According to r2SCAN+rVV10, Cs2CaBr3Cl in Immm has a volume of 38 Å³ per atom.
According to r2SCAN+U+rVV10, poitevinite (CuSO₄·H₂O) has a volume of 10 Å³ per atom. When it is measured, the volume is 9.69 Å³/atom (100 K, diffraction).
At the r2SCAN+rVV10 level, orthorhombic Na₄Cd₃Se₅ in Pnma shows a volume of 25 Å³ per atom.
According to r2SCAN, tetragonal La₂Cu₃Ga₄Sn in P-4m2 has a volume of 19 Å³ per atom.
According to r2SCAN, tetragonal Ca₄Mg₃Ga in P4/mmm has a volume of 29 Å³ per atom.
At the r2SCAN+rVV10 level, triclinic C₁₈H₁₆O₆ in P-1 shows a volume of 9 Å³ per atom. Experimentally, it has a volume of 9.57 Å³/atom (223 K, diffraction).
According to r2SCAN, monoclinic Li₂BiInSe₄ in P2/m has a volume of 23 Å³ per atom.
According to r2SCAN+U, trigonal CsMnPuCl₆ in P312 has a volume of 36 Å³ per atom.
At the r2SCAN level, tetragonal Y₂Ti₂GeSi in P4mm shows a volume of 21 Å³ per atom.
At the r2SCAN level, monoclinic Li₃Pm₂DyS₆ in C2/m shows a volume of 21 Å³ per atom.
According to r2SCAN+rVV10, monoclinic ZrGeCl₆ in C2/m has a volume of 26 Å³ per atom.
According to r2SCAN+rVV10, hexagonal Y₆RhBi₂ in P-62m has a volume of 28 Å³ per atom.